According to evGW0@r²SCAN, Pb2MgI6 (P-31m) has a calculated direct band gap of 3.874 eV.
At the r²SCAN+SOC level, AgSr2LaSe4 (P2/m) (on the lattice of NaSr2LaSe4) shows a calculated direct band gap of 1.856 eV.
At the DFT (LDA) level, ZrGeO4 (I4_1/amd) shows a calculated direct band gap of 4.330 eV.
At the CAM-B3LYP level, Mg2TiO4 (C2/m) (on the lattice of Mg2ZrO4) shows a calculated direct band gap of 7.214 eV.
At the DFT-r2SCAN level, CdAl2O4 (P-42m) shows a calculated direct band gap of 3.080 eV.
According to r²SCAN+D3(BJ), Mg3CdSSeTe2 (Cm) (at 2 GPa) has a calculated direct band gap of 2.144 eV.
Experimentally, unstrained GaN (2H, P63mc) has a band gap of 3.39 eV (300 K). According to DFT-HSE06, wurtzite GaN (P63mc) (+2% biaxial strain in the (10-10) plane) has a calculated direct band gap of 2.829 eV.
At the DFT-HSE06 level, BeAg2TiS4 (I-42m) (-1% uniaxial strain along [100]) shows a calculated direct band gap of 2.296 eV, an E_strain of 0.255 meV atom⁻¹ and a σ_uniaxial (tensile > 0) of -0.403 GPa.
At the HISS+SOC level, Hf4S5Te3 (Pm) (+1.6% uniaxial strain along [100], other dimensions held) (remark: doubtful) shows a calculated direct band gap of 0.622 eV.
According to HISS, In2C (P63/mmc) (remark: doubtful) has a calculated direct band gap of 0.761 eV.
When unstrained CdGeAs2 (I-42d) is measured, the band gap is 0.53 eV. According to B1WC, chalcopyrite CdGeAs2 (I-42d) (+2.4% shear strain between [001] and [110]) has a calculated direct band gap of 0.380 eV.
According to HSE06+D3(BJ), InGa3Te2S2 (P3m1) (+1.12% shear strain between [1-100] and [11-20]) has a calculated direct band gap of 0.641 eV, an E_strain of 0.322 meV atom⁻¹ and a τ of 0.358 GPa.
According to AM05, SiPtO4 (P2/m) has a calculated direct band gap of 0.757 eV.
At the DFT-HSE06 level, CsKPdH2 (R3m) (on the lattice of CsRbPdH2) shows a calculated direct band gap of 2.690 eV.
At the DFT-PBEsol level, ZnAgCl3 (P-31m) shows a calculated direct band gap of 2.413 eV.
According to DFT-PBEsol, Au2GeSiS4 (Fmm2) (on the lattice of Ag2GeSiS4) has a calculated direct band gap of 0.836 eV.
At the DFT-r2SCAN level, Al5PAsSb3 (R3m) shows a calculated direct band gap of 0.785 eV.
According to DFT-r2SCAN, Mg3Cd2O5 (Immm) (on the lattice of Mg3Zn2O5) has a calculated direct band gap of 3.306 eV.
At the DFT-HSE06 level, KAg2SbSe4 (I-42m) (-1% biaxial strain in the (100) plane) shows a calculated direct band gap of 1.797 eV, an E_strain of 0.431 meV atom⁻¹ and an average in-plane stress (tensile positive) of -0.208 GPa.
At the DFT-HSE06 level, RaMg2SeS2 (Immm) shows a calculated direct band gap of 3.175 eV.
According to DFT-PBEsol, TiMnRhGe (F-43m) (on the lattice of TiMnRhSn) (remark: doubtful: the gap is so narrow that the bands may be crossed or inverted) has a calculated direct band gap of 0.120 eV.
Experiment gives In0.5Ga0.5N (alloy, wurtzite, P63mc) a band gap of 1.75 eV (film, 295 K, optical absorption). According to SCAN0, InGaN2 (P-4m2) has a calculated direct band gap of 2.232 eV.
According to DFT-HSE06, half-Heusler ScRhTe (+1.5% biaxial strain in the (001) plane) has a calculated direct band gap of 0.886 eV, an E_strain of 5.535 meV atom⁻¹ and an average in-plane stress (tensile positive) of 2.860 GPa.
According to HISS+SOC, CaLaZnSbO6 (Cm) has a calculated direct band gap of 5.570 eV, an arithmetic mean of the Voigt and Reuss shear moduli of 59.87 GPa, an E_VRH of 159.7 GPa, a Poisson's ratio (Voigt–Reuss–Hill average) of 0.333, a speed of sound (longitudinal, polycrystalline) of 6.188 km s⁻¹ and a polycrystalline transverse sound velocity of 3.094 km s⁻¹.